Simulation summary

Formula, Symmetry, Case, experiment, Theory, Remark, Result
beta-Na2S2, -, -, Na2S2 (R-3m): volume 26.23 Å³/atom (diffraction), "PET-OMat (a learned potential that was trained on PBE), at its own relaxed structure and not DFT's", -, volume 22.6 Å^3/atom
cubic CdF2, -, -, "highest zone-centre phonon 315 cm⁻¹ (300 K, Raman scattering)", rev-vdW-DF2, without LO-TO splitting, maximum zone-center phonon frequency (no LO-TO splitting) 300 cm⁻¹
Ca2N, R-3m, -, -, DFT (r2SCAN), -, E_f -0.90 eV atom⁻¹
MnGeO3, Pbca, -, -, PBE+U, -, E_f -2.04 eV atom⁻¹
skutterudite CoAs3, -, -, volume 17.20 Å³/atom (diffraction), r2SCANh, -, volume 17.1 Å^3/atom
B2 CoAl, Pm-3m, -, -, revPBE, -, C33 290 GPa; C44 137 GPa; C66 137 GPa
Rh2VSn, I4/mmm, -, volume 15.04 Å³/atom (diffraction), BLYP, -, volume 16.2 Å^3/atom
Li2SiO3, Cmc2_1, -, "a = 9.36, b = 5.395, c = 4.675 Å (diffraction, on the paper's own axes)", optB88-vdW, -, unit-cell parameter a 9.386 Å; cell length b 5.384 Å; unit-cell parameter c 4.701 Å
YbAl2, Fd-3m, -, a = 7.884 Å (powder XRD), optB88-vdW, -, unit-cell parameter a 7.854 Å
pyrite-type PtAs2, -, -, "a = 6 Å (sperrylite, X-ray diffraction)", revTPSS, -, unit-cell parameter a 5.987 Å
Cs2CdGe3S8, P2_12_12_1, -, -, optB86b-vdW, -, E_f -0.75 eV atom⁻¹
LaFe4Sb12, Im-3, -, -, B3LYP, -, volume 24.7 Å^3/atom
vacancy-ordered double perovskite Rb2TeBr6, Fm-3m, at the r2SCAN+rVV10 geometry, "optical gap 2.0 eV (300 K, diffuse reflectance)", an optimally tuned hybrid with spin-orbit coupling, -, theoretical bandgap 3.15 eV
dysprosium gallium garnet (Dy3Ga5O12), -, -, -, HSE06+D3, 4f levels left out, theoretical minimum vertical gap between the valence and conduction bands 5.45 eV
C15 ZrZn2, Fd-3m, -, -, DFT (LDA), -, local spin moment on Zr 0.20 μ_B
CeVO4, I41/amd, -, "bulk modulus 112 GPa (powder, high-pressure XRD)", "revPBE+D3, Reuss's bound, as under hydrostatic pressure", -, bulk modulus K 102 GPa